First-principles data

Q: What does rVV10 give for Al on the Cd site in ordered Mg0.5Cd0.5I2 in R-3m, No. 166 (1 in 4) (remark: doubtful: the moment doesn't fit the electron count, so bands are partly filled on this k-mesh)?
A: The calculated widest gap near the Fermi level is 1.291 eV and the calculated gap between filled and empty levels is 0.000 eV.

Q: What does HSE06 hybrid DFT give for Bi substituting for Se in wurtzite ZnSe in P63mc (1 in 18)?
A: The calculated widest gap near the Fermi level is 0.988 eV, the net spin moment of the cell is 1 μB and the largest spin moment on one atom is 0.295 μB.
In experiments on ZnSe (P63mc), the band gap is 2.87 eV (at 15 K, by transmission spectroscopy, on a single crystal).

Task: estimate the DFT (PBEsol) result for FrRb2Ag3As2 in R-3m, No. 166.
Answer: calculated widest gap near the Fermi level 1.170 eV and calculated gap between filled and empty levels 1.170 eV

Q: What does HISS give for gadolinium orthosilicate (Gd2SiO5) in P2_1/c, No. 14?
A: The calculated widest gap near the Fermi level is 7.176 eV, the calculated gap between filled and empty levels is 7.176 eV and the largest spin moment on one atom is 6.876 μB.
When it is measured, the band gap is 5.95 eV.

Q: What does HSE06 hybrid DFT give for Zn on the Cd site in stannite-type Cu2CdSnTe4 (1 in 4) (remark: doubtful)?
A: The calculated widest gap near the Fermi level is 0.632 eV.

Task: estimate the HSE06 hybrid DFT result for ZnAlNO in Pca21.
Answer: calculated widest gap near the Fermi level 3.640 eV and calculated gap between filled and empty levels 3.640 eV

Q: What does HSE06 hybrid DFT give for ZnInAlTe4 in I-4, No. 82?
A: The calculated widest gap near the Fermi level is 1.979 eV and the calculated gap between filled and empty levels is 1.979 eV.

Q: What does HSE06+D3 give for epsilon-InSe in P-6m2?
A: The calculated widest gap near the Fermi level is 1.220 eV and the calculated gap between filled and empty levels is 1.220 eV.
When it is measured, the band gap is 1.31 eV (4 K, near-band-edge photoluminescence peak).